Q: What does WC give for A15 V3Ir [Pm-3n] (+1.2% biaxial strain in the (111) plane)?
A: The D(E) averaged from about 0.2 eV below to about 0.2 eV above E_F is 0.689 states/eV per atom.

Task: estimate the r²SCAN result for GaSr₃O [Pm3̄m, No. 221].
Answer: D(E) averaged from about 0.2 eV below to about 0.2 eV above E_F 0.910 states/eV per atom

Q: What does optB88-vdW give for MnTi₃Co₄ [Im3̄m, No. 229]?
A: The D(E) averaged from about 0.2 eV below to about 0.2 eV above E_F is 0.948 states/eV per atom, the spin polarization P close to the Fermi level is 6.99 % and the maximum spin magnetic moment on a single atom is 3.056 μ_B.

Q: What does MGGAC give for RuW₃N₄ [P3m1, No. 156]?
A: The D(E) averaged from about 0.2 eV below to about 0.2 eV above E_F is 0.582 states/eV per atom.

Q: What does LDA (VWN) give for BaLaGa2O6 [Fm-3m]?
A: The D(E) averaged from about 0.2 eV below to about 0.2 eV above E_F is 0.923 states/eV per atom.

Task: estimate the GGA-PBEsol result for Pd.
Answer: D(E) averaged from about 0.2 eV below to about 0.2 eV above E_F 2.200 states/eV per atom, avg. Fermi velocity v_F 2.977 10⁵ m/s, direction-averaged ω_p 7.461 eV and ρ_0λ averaged over transport directions 4.084 10⁻¹⁶ Ω m²
In the lab, Pd (Fm-3m) shows a plasma energy of 5.46 eV (Drude fit by eye to infrared optical constants).

Q: What does GGA-PBEsol give for In3Ga2P3Bi2 [R3m] (on the lattice of In3Ga2P3Sb2)?
A: The D(E) averaged from about 0.2 eV below to about 0.2 eV above E_F is 0.147 states/eV per atom.

Q: What does DFT-LDA give for Au₂ScMgSi₂ [P6̄m2, No. 187]?
A: The D(E) averaged from about 0.2 eV below to about 0.2 eV above E_F is 0.325 states/eV per atom.